Computed values

crystal & space group & method & cell volume per atom [A^3/atom] & measured \\
\hline
LiBi$_2$ & I4/mmm & r2SCAN+rVV10 & 26 & - \\
CoO$_4$Ta & P2/c & DFT-r2SCAN & 10 & - \\
Ca$_2$OsH$_6$ & P$\bar{3}$m1 & DFT-r2SCAN & 10 & - \\
ZrP & P63/mmc & DFT-r2SCAN & 19 & ZrP (Fm-3m): volume = 18.30 Å³/atom (diffraction) \\
Ba2Ni3 & P-3m1 & DFT-r2SCAN & 28 & - \\
Na$_2$AgBi & P6$_3$/mmc & r2SCAN+rVV10 & 26 & - \\
Ti$_2$Pd$_2$In & P4/mbm & DFT-r2SCAN & 17 & - \\
Na$_3$Hg$_6$Sn$_4$F$_{23}$ & Cm & DFT-r2SCAN & 18 & - \\
LaBi$_3$ & Pm$\bar{3}$m & DFT-PBEsol & 30 & - \\
BeV$_2$O$_6$ & C222 & DFT-PBE & 12 & - \\
NaCa$_2$Cu$_3$Sb$_3$ & P$\bar{6}$m2 & DFT-r2SCAN & 24 & - \\
HfP2 & Pnma & DFT-r2SCAN & 16 & - \\